Simulation summary

| Compound | Symmetry | Case | Functional | Remark | E_vac − EF [eV] | experiment |
|---|---|---|---|---|---|---|
| hexagonal MgTiB4 | P6/mmm, no. 191 | (11-20) facet, 9.0 Å thick film | DFT (LDA) | - | 4.69 | - |
| B2 NiAl | Pm-3m, no. 221 | (1 1 0) facet, 10.2 Å thick film | DFT (r2SCAN) | - | 4.84 | work function 4.8 eV (single crystal, (110) face) |
| LuOs2Si2 | I4/mmm | (100) surface, 6.2 Å film | DFT (PBE) | - | 4.21 | - |
| tetragonal CaBe2Ge2 | P4/nmm, no. 129 | (1 0 0) facet, 8.1 Å thick film | PBEsol+D3(BJ) | - | 4.03 | - |
| NiAgIn3 | P3m1 | (11-20) surface, 4.6 Å film | DFT (PBE) | - | 4.12 | - |
| monoclinic ScNbSe4 | P2/m, no. 10 | freestanding sheet, 2 ML | rev-vdW-DF2 | - | 5.89 | - |
| K | - | (001)-oriented film, around 8 angstroms thick, outermost potassium swapped out for cesium | PW91 | - | 1.89 | - |
| monoclinic ordered W0.5Mo0.5Si2 | C2/m, no. 12 | (1 0 0) facet, 3.9 Å thick film | DFT (PBEsol) | - | 4.51 | - |
| tetragonal Zr2CN | P4/mmm, no. 123 | (1 1 0) facet, 9.2 Å thick film | DFT (PBE) | - | 2.93 | - |
| CuBi2 | I4/mcm | (101) surface, 4.4 Å film | DFT (PBEsol) | - | 3.82 | - |
| VGe2 | P6222 | (0001) surface, 8.8 Å film | DFT (PBEsol) | - | 4.32 | - |
| L10 FeNi | P4/mmm | (110) surface, 5.2 Å film | AM05 | - | 4.30 | - |
| Rh | - | (111) film, about 11 Å thick, with Au for the outermost Rh | DFT (PBEsol) | - | 5.29 | - |
| HfZr3Sn4Se16 | - | sheet | DFT (PBE) | - | 5.83 | - |
| delafossite CuInO2 | R-3m, no. 166 | (10-10) facet, 5.7 Å thick film | DFT (PBEsol) | - | 5.59 | - |
| monoclinic NbWSe4 | C2/m, no. 12 | freestanding sheet, layer number N = 1 | PBE+D3(BJ) | - | 5.33 | - |
| TiSi | - | (100)-oriented film, slab thickness of about 7 Å | DFT (PBE) | - | 3.89 | - |
| rhombohedral Ta2BP | R-3m, no. 166 | (11-20) facet, 5.0 Å thick film | DFT (r2SCAN) | - | 4.53 | - |
| tetragonal LaRh2B2C | I4/mmm, no. 139 | (1 0 0) facet, 7.7 Å thick film | DFT (PBEsol) | - | 4.02 | - |
| monoclinic W3Ge2Si4 | C2/m, no. 12 | (1 0 0) facet, 11.8 Å thick film | DFT (LDA) | - | 4.90 | - |
| Ti | - | (10-10)-oriented film, around 13 angstroms thick, outermost titanium swapped out for silver | DFT (PBEsol) | - | 4.41 | - |
| tetragonal Li2MnCoAs2 | P-4m2, no. 115 | (0 0 1) facet, 12.5 Å thick film | DFT (PBE) | doubtful | 2.85 | - |
| Nb3Mo4 | C2/m | (100) surface, 10.1 Å film | DFT (r2SCAN) | - | 4.08 | - |
| PdNiSi2 | P21/m | (010) surface, 10.1 Å film | DFT (LDA) | - | 5.03 | - |
| hexagonal HfVN2 | P-6m2, no. 187 | (11-20) facet, 5.3 Å thick film | DFT (LDA) | - | 2.97 | - |
| Ag2In5 | - | (001)-oriented film, ~7 Å thick ({210} of the parent cubic lattice), outermost In replaced by Au | DFT (r2SCAN) | - | 4.17 | - |
| orthorhombic PtPdGeSi | Pmn21, no. 31 | (1 0 0) facet, 3.6 Å thick film | WC | - | 4.84 | - |
| α-MoSi2 | I4/mmm, no. 139 | (1 1 0) facet, 9.0 Å thick film | DFT (LDA) | - | 4.45 | MoSi2 (I4/mmm): work function 4.73 eV |
| monoclinic TiVSi4 | P2/c, no. 13 | (0 0 1) facet, 5.8 Å thick film | DFT (LDA) | - | 4.87 | - |
| orthorhombic Si3C | Imm2, no. 44 | (1 1 0) facet, 9.7 Å thick film | DFT (r2SCAN) | - | 4.68 | - |
| Ta2AsP | Imm2 | (010) surface, 6.8 Å film | DFT (PBE) | - | 4.72 | - |
| rhombohedral GeSb2Se2Te2 | R3m, no. 160 | freestanding sheet, 2 ML | DFT (LDA) | doubtful | 5.49 | - |